Simulation summary

crystal	space group	system	experimental value	theory	remark	result
amorphous gallium zinc oxide with an atomic Ga:Zn ratio of 5:1	-	O atom (bonded to 1 Ga and 2 Zn; 3.33 Å from the defect) at an O vacancy (charge 0; the missing O was bonded to 2 Ga and 1 Zn; nearest metals Ga at 1.2 Å, Ga at 1.6 Å, Zn at 2.5 Å, Ga at 3.1 Å and Ga at 3.3 Å)	-	LAK on r2SCAN geometries	such values missed their lab check; a learned potential made the glass	quadrupole coupling C_Q of ¹⁷O 4.60 MHz
hydroxylated α-Al2O3(0001), with 15.3 bridging OH per nm²	-	reaction O-SiH3* + H2O → O-SiH2(OH)* + H2 (co-reactant's ligand exchange; following O-H* + SiH3(NiPr2) → O-SiH3* + HNiPr2; the grafted Si is bonded to one O of the surface), 1.37 nm² cell	-	r2SCAN+rVV10	-	highest occupied level of the slab (after the step, with any gaseous product gone, relative to vacuum) -6.10 eV; lowest unoccupied level of the slab (after the step, with any gaseous product gone, relative to vacuum) -0.84 eV; change in the cell's outward dipole (after the step, with any gaseous product gone, from the surface before the step) -0.21 e Å
amorphous gallium zinc oxide with an atomic Ga:Zn ratio of 1:5	-	Zn atom (bonded to 4 O; 3.38 Å from the defect) at an O vacancy holding one H (charge +1; as H on metal; the missing O was bonded to 1 Ga and 3 Zn; nearest metals Ga at 1.7 Å, Zn at 2.0 Å, Zn at 2.3 Å, Zn at 2.4 Å and Zn at 3.4 Å)	-	HSE06 on r2SCAN geometries	such values missed their lab check; a learned potential made the glass	quadrupole coupling C_Q of ⁶⁷Zn -14.0 MHz
gallium interstitial in amorphous Hf<sub>41</sub>Si<sub>11</sub>N<sub>48</sub>	-	relaxation started from the biggest holes in the network, averaged over sites	-	RPBE on r2SCAN geometries	not checked against measurements; a learned potential made the glass	solution energy (against bulk Ga) 1.10 eV
magnesium oxide MgO	-	V<sub>O</sub>-Sc<sub>Mg</sub> associate, minimum-energy configuration at every charge state	-	HSE06 hybrid DFT	not checked against measurements	relaxation volume (charge 0) 7.7 Å³
lone Ga adatom on TiN(111) with O filling all the sites that the next N layer would occupy	-	-	-	r2SCAN+rVV10	an idealized termination	distance to the nearest O atom (at its lowest site) 2.28 Å; height above the clean surface's outermost atom (at its lowest site) 1.71 Å; Bader charge (at its lowest site) 0.82 e; magnitude of its Hirshfeld spin moment (at its lowest site) 0.00 μB
AlSb (space group F-43m) doped with 2.7×10²⁰ cm⁻³ Ge occupying 1.56% of the Al sublattice	-	periodically repeated neutral impurity, at the pure host's r2SCAN+rVV10 lattice constants, SOC not included	-	TASK on r2SCAN geometries	not checked against measurements	theoretical mean energy of the minority-spin impurity band in the gap (above the valence band edge) 1.65 eV; theoretical bottom of the minority-spin impurity band in the gap (above the valence band edge) 1.38 eV; theoretical top of the minority-spin impurity band in the gap (above the valence band edge) 1.73 eV; filling of the minority-spin impurity band in the gap 5 %; share on Ge of the minority-spin impurity band in the gap 22 %; share on Ge's neighbors of the minority-spin impurity band in the gap 51 %
restructured a-HfO<sub>2</sub> with F after adsorption of 5.0 HF molecules per nm²	-	surface area of 1.20 nm² per cell	-	rev-vdW-DF2//r2SCAN+rVV10	a rebuilt layer, which a real surface needn't reach; one patch of a glass that a learned potential made	shift of the vacuum level from the unmodified surface (against the potential deep in the slab) -0.31 eV
amorphous InGaZnO4 (cooled at 3 K/ps)	-	In atom (bonded to 6 O; to 5 O without the defect; 2.65 Å from the defect) at interstitial H (charge +1; as a hydroxyl; nearest metals Ga at 2.5 Å, In at 2.7 Å, Ga at 2.9 Å, In at 3.1 Å and Zn at 3.1 Å)	-	r2SCAN meta-GGA	not checked against measurements; a learned potential made the glass; without the cell's charged background, about 0.2 eV higher per unit of positive charge; with the core hole its sign may differ	initial-state In 1s binding-energy shift (relative to its element's mean in the defect-free film) -0.25 eV; initial-state In 1s binding-energy shift (relative to the same atom without the defect) 0.26 eV
H<sub>2</sub> on the Al/Rh-terminated (110) surface of RhAl at an initial I coverage of 4.9 atoms nm⁻²	-	in-plane cell area 1.01 nm²	-	RPBE//rev-vdW-DF2	the same calculation in rev-vdW-DF2 missed its lab check on clean surfaces; it may split as it lands	change in adsorption energy from the clean surface (positive if weaker) 0.38 eV
reaction Ni(iPr-dad)* → Ni(CH3CH(CH3)NCHCHNC(CH3)CH3)* + H* on Ni/Si-terminated NiSi(010) (axes b < a < c)	-	iPr-dad: 1,4-diisopropyl-1,4-diazabutadiene	-	rev-vdW-DF2	-	C-H distance in the transition state (breaking bond) 1.70 Å; magnitude of the transition state's imaginary frequency (rigid slab) 497 cm-1; net Bader charge on the adsorbate in the transition state -1.50 e; zero-point correction to the forward barrier -0.16 eV
4H-SiC	P6<sub>3</sub>mc, no. 186	vanadium on the silicon site paired with boron on the silicon site, 4H polytype, charge -1, spin 1/2, on the hexagonal site of Si and the quasi-cubic site of Si, about C1 symmetry, nucleus: Si with 4 C at 1.87 to 1.90 Å, 3.2 Å from the atom with the most spin	-	PBEsol on HSE06 geometries	-	net spin on the atom (in its Voronoi cell) 0.012 electrons
gallium antimonide GaSb	F-43m, no. 216	-	a = 6.096 Å (zincblende, 300 K)	r2SCAN meta-GGA	-	lattice constant a 6.135 Å
bare CoSi2(111), ending in a Si-Co-Si trilayer	-	surface Si atom (bonded to 3 Co and 2 Si, and to In of the adsorbate; level with the adsorbate-free surface's top heavy atom; one of 2 alike) beside reacted InMe3 (split into CH3In (on Co and Si), CH3 (on Co and Si) and CH3 (on Si)), coverage 0.91 per nm²	-	PBEsol ΔSCF on r2SCAN+rVV10 geometries	its lab check passed, but had no case like this; other products may be lower	core-level Si 2p3/2 binding energy (from the Fermi level, calibrated to one measured line) 99.06 eV; core-level Si 2p3/2 binding-energy shift (relative to the substrate's own line) -0.52 eV
diamond cubic Si	Fd-3m	Ge on Si's site next to Se on Si's site, charge +1, spin 1/2, about C3v symmetry, nucleus: Si with 4 Si at 2.35 to 2.36 Å, 3.67 Å from the atom with the most spin, mean of 3 alike	-	DD-PBE0 on HSE06 geometries	probably depends on the cell's size; the isotropic part lacks core polarization	isotropic ²⁹Si hyperfine coupling a -9.52 MHz; axial ²⁹Si hyperfine coupling b (A∥ = a + 2b) -0.56 MHz
polar orthorhombic (Pca21) HfO2 with Ca on 6.25% of the cation sites and W on 6.25% of the cation sites	-	stress-free, one quasi-random Hf28Ca2W2O64 cell, single domain, axis 1 the long one and 3 along the polarization as counted from fluorite	-	r2SCAN meta-GGA	not checked against measurements	elastic constant C11 332 GPa; elastic constant C22 384 GPa; elastic constant C33 381 GPa; elastic constant C23 123 GPa; elastic constant C13 96 GPa; elastic constant C12 124 GPa
regular O atom (as a self-trapping site) near the interface of amorphous HfO2 on amorphous SiO2	-	d = 4.6 Å from interface 2 into a-HfO<sub>2</sub>, local coordination 2 × Hf	-	HISS	one site in one model; a metastable level in HSE06; the defect moves or rebonds away from this site; not converged with the cell's size; the same calculation in HSE06 missed its lab check	transition level above valence band of amorphous HfO2 (+3/+2) 1.36 eV; transition level above valence band of amorphous HfO2 (+2/+1) 1.68 eV
Sn substituting for Si at the (211) twin boundary in C11b WSi<sub>2</sub>	-	Si substitutional site, 1.2 Å off the boundary plane, 1 solute/0.85 nm²	-	r2SCAN meta-GGA	not checked against measurements	segregation energy from a substitutional site in bulk WSi2 (negative if bound) -0.19 eV
hydroxylated bixbyite-type In<sub>2</sub>O<sub>3</sub>(111), 3.4 bridging OH/nm²	-	etch step *In + *OH + HF(g) + NH3(g) → *In-F + H2O(g) + NH3(g) (HF turning OH into H2O, with NH3 as the proton's relay), simulation cell of 1.78 nm²	-	RPBE//r2SCAN+rVV10	not checked against measurements	co-adsorption energy of both molecules before reaction (negative if bound) -1.09 eV; reaction energy (from the separated reactants to the separated products) 0.11 eV; reaction energy (from the separated reactants to the separated products, at the best site found) -0.48 eV; reaction energy (from the separated reactants to the adsorbed products, before desorption) -0.86 eV
clean Co(0001) surface	-	surface Co atom (bonded to 9 Co, and to Ru of the adsorbate; level with the adsorbate-free surface's top heavy atom; one of 3 alike) beside intact adsorbed RuCp2, adsorption density 1.19 nm⁻²	-	PBEsol ΔSCF on r2SCAN+rVV10 geometries	its lab check passed, but had no case like this; partly dissociated, with a bond stretched by over 18%; its calibration, in a metal, may not carry over; at best metastable, as a reacted form is lower; about the mean of a spin-split line	core-level Co 2p3/2 binding energy (from the Fermi level, calibrated to one measured line) 778.30 eV
AlN(10-10) with one NH<sub>2</sub> on each surface Al atom and one H on each surface N atom	-	Cl atom (bonded to Al) of intact adsorbed AlCl3, adsorption density 1.08 nm⁻²	-	HSE06 ΔSCF on r2SCAN+rVV10 geometries	its lab check passed, but had no case like this	core-level Cl 2p3/2 binding energy (from the vacuum level of the adsorbate-free surface, calibrated to one measured line) 202.16 eV
amorphous InGaZnO_x (In/Ga/Zn molar ratio 2/1/2)	-	O atom (bonded to 1 In, 1 Ga and 2 Zn; 2.85 Å from the defect) at an O vacancy holding one H (charge +1; as H on metal; the missing O was bonded to 2 In and 1 Ga; nearest metals In at 2.0 Å, Ga at 2.0 Å, In at 2.1 Å, Ga at 3.2 Å and Zn at 3.6 Å)	-	LAK on r2SCAN geometries	such values missed their lab check; a learned potential made the glass; includes a lasting rearrangement of the glass	quadrupole coupling C_Q of ¹⁷O 2.30 MHz
rearranged form of amorphous SiO2 with OH, then modified (added HF: 2.8 per nm²)	-	recoil ejection of SiF2 from the surface, kick along the outward normal to the group SiF2 as a whole, which has 2 Si-O bonds to the surface and whose Si lies 3.09 Å below the highest atom, 1.45 nm² cell at 0 K	-	r2SCAN+rVV10 on r2SCAN geometries	not checked against measurements; a learned potential made the glass	frozen-atom removal energy (to take neutral SiF2 far away with every atom frozen) 10.65 eV
Ti–O bond cleavage by HF in the titanium silicate cluster model Ti(OSiH<sub>3</sub>)<sub>2</sub>(OH)-OSiH<sub>3</sub> in aqueous solution	-	3 additional explicit waters, etchant concentration 1 mol/L, via initial coordination of the entering group to the metal	-	LC-ωPBE-D3(BJ)/SMD//B3LYP-D4	this method missed its lab check; includes the metal's uptake of water; the metal may hold too few waters; forms with a further bridge, which can be much lower, were left out	Gibbs energy of the reactant complex relative to the separated reactants (25 °C) 8.8 kJ/mol; Gibbs energy of the first transition state relative to the separated reactants (Ti-F forms and H transfer, 25 °C) 34.7 kJ/mol; Gibbs energy of the first intermediate relative to the separated reactants (with the bond whole and a new group other than water on the metal, 25 °C) -26.8 kJ/mol; Gibbs energy of the second transition state relative to the separated reactants (H transfer, 25 °C) 14.3 kJ/mol; Gibbs energy of the second intermediate relative to the separated reactants (with the bond whole and a new group other than water on the metal, 25 °C) -2.1 kJ/mol; Gibbs energy of the third transition state relative to the separated reactants (Ti-O breaks, 25 °C) 22.8 kJ/mol